formula	space group	system	observed	theory	remark	volume [Å³ per atom]
Sn2OF2	C2/m	ε_biax = +0.8% in the (100) plane	unstrained Sn2OF2 (C2/m): volume 18.87 Å³/atom (diffraction)	rev-vdW-DF2	doubtful: the cell may not be fully relaxed	18.9
Hg4Se3Te	Pmm2	-	-	LDA	-	29.5